First-principles data

According to SevenNet-l3i5 (machine-learned potential), Li2NaF3 (P21/m, #11) has a mean atomic volume of 10.1 Å³ per atom.
Experiment gives LiCl (Fm-3m) a formation enthalpy of -408.27 kJ/mol (powder, 298.15 K, solution calorimetry). At the r2SCAN+D3(BJ) level, LiCl (I4/mmm, #139) shows a ΔEf of -2.07 eV/atom.
At the r²SCAN level, GaAl2Sb3 (P3m1) shows a calculated band gap of 0.92 eV.
In the lab, Bi2O2Se (I4/mmm) shows a = 3.886, c = 12.207 Å (high-resolution X-ray diffraction). At the GGA-PBE level, Bi2O2Se (I4/mmm) shows a lattice parameter a of 3.927 Å, a unit-cell edge length c of 12.40 Å, a ρ of 9.186 g cm⁻³, a mean nearest-neighbour distance of 2.538 Å, a shortest bond length from Se to its first coordination sphere of 3.322 Å and a maximum first-shell Se–neighbour separation r_max of 3.927 Å.
At the r²SCAN level, LaNi4Au (P-6m2) (on the lattice of LaNi4Cu) shows a calculated band gap of 0.00 eV.
According to GFN1-xTB (tight binding), Ga2InN3 (Cm, #8) ([010] axis strained uniaxially by -1%) has a ΔE vs. the undeformed cell of 0.507 meV per atom and a uniaxial stress (+ tensile, − compressive) of -1.197 GPa.
At the PET-OMat-S (machine-learned potential) level, TaNiGe2 (I4/mmm) (remark: without LO-TO splitting) shows a maximum zone-center phonon frequency (no LO-TO splitting) of 201 cm^-1.
At the SevenNet-l3i5 (machine-learned potential) level, Sn3N4 (P31c) (-1.2% uniaxial strain along [1-100]) shows a mean atomic volume of 17.5 Å³ per atom.